Calculated properties

GdBiI6 (R-3) | r2SCAN+rVV10 | magnetic moment: 0.9 μB per atom
Bi2Te3 (C2/m) | r2SCAN+rVV10 | mass per unit volume: 7.68 g cm⁻³ | decomposition energy (negative if stable): 66 meV per atom | crystal binding energy relative to isolated atoms: 2.72 eV per atom; vs observed: Bi2Te3 (R-3m): cohesive energy = 2.34 eV per atom (heats of formation); Bi2Te3 (tetradymite structure, R-3m): density = 7.86 g/cm³ (from X-ray cell)
PtPdBr4 (R-3) | HSE06+D3 | formation energy from the elements: -0.3 eV per atom
MoO3 (R3c) | r²SCAN | mean atomic volume: 13 Å³ per atom; vs observed: MoO3 (Pnma): volume = 12.69 Å³/atom (diffraction)
antiperovskite TlSc3C | GGA-PBE | mass per unit volume: 6.18 g cm⁻³ | decomposition energy (negative if stable): -199 meV per atom | crystal binding energy relative to isolated atoms: 5.08 eV per atom | D(E_F): 0.08 per eV per atom
Ni3CdCs4F12 (R-3m) | r2SCAN+U | modulus of rigidity: 25 GPa | elastic modulus: 64 GPa
CuGeSiO5 (Imm2) | r2SCAN+rVV10 | magnetic moment: 0.0 μB per atom
ZrAg2CaF8 (I-4) | HSE | calculated E_g: 4.4 eV
monoclinic NbTbO4 | HSE (remark: 4f levels left out) | calculated E_g (direct): 5.49 eV
Ta4C2PO2 (P63/mmc) | r2SCAN+rVV10 | mass per unit volume: 11.98 g cm⁻³ | decomposition energy (negative if stable): 134 meV per atom | crystal binding energy relative to isolated atoms: 7.86 eV per atom | D(E_F): 0.29 per eV per atom
CrFeMnO4 (Imma) | HSE | HSE06 band gap: 1.90 eV
A15 V3Si (Pm-3n), without spin polarization | r²SCAN | modulus of rigidity: 49 GPa | elastic modulus: 136 GPa; vs observed: V3Si (Pm-3n): Young's modulus = 213 GPa (ultrasonic)
ScLiCs2Sb2 (P-4m2) | HSE | calculated E_g: 1.9 eV
Rb4OCl2 (I4/mmm) | r²SCAN | calculated E_g: 0.9 eV
K2Te3 (Cmc21) | r2SCAN+rVV10 | magnetic moment: 0.0 μB per atom
Rh2NaB2 (C2/m), without spin polarization | r²SCAN | mean atomic volume: 14 Å³ per atom
VInO4 (I-4) | GGA-PBE | mass per unit volume: 2.64 g cm⁻³ | decomposition energy (negative if stable): 89 meV per atom | crystal binding energy relative to isolated atoms: 5.33 eV per atom; vs observed: VInO4 (phase not stated): density = 4.61 g/cm³ (crystalline phase)
NbCu4S4Cl (I-4) | r2SCAN+rVV10 | formation energy from the elements: -0.6 eV per atom
TaNaSe2 (P63/mmc) | r²SCAN | decomposition energy (negative if stable): 15 meV per atom | crystal binding energy relative to isolated atoms: 4.60 eV per atom
Fe3Na5O8 (C2/m) | r2SCAN+U (remark: the magnetic order is undecided) | maximum local magnetic moment: 3.97 μB | spontaneous magnetization: 0.00 T | energy advantage of parallel spin alignment over the best alternative arrangement: -15 meV per magnetic atom
RhLiAs (Pnma) | r²SCAN | mean atomic volume: 15 Å³ per atom
CaZnN (P4/nmm) | r²SCAN | mass per unit volume: 4.23 g cm⁻³ | crystal binding energy relative to isolated atoms: 3.38 eV per atom | D(E_F): 0.42 per eV per atom
D4 AgSbTe2 | r²SCAN | mass per unit volume: 7.08 g cm⁻³ | decomposition energy (negative if stable): 18 meV per atom | crystal binding energy relative to isolated atoms: 2.58 eV per atom | D(E_F): 0.18 per eV per atom; vs observed: AgSbTe2 (Fm-3m): density = 7.12 g/cm³ (X-ray density)
CuS (R-3m) | r²SCAN | mean atomic volume: 17 Å³ per atom; vs observed: CuS (P63/mmc): volume = 17.01 Å³/atom (diffraction)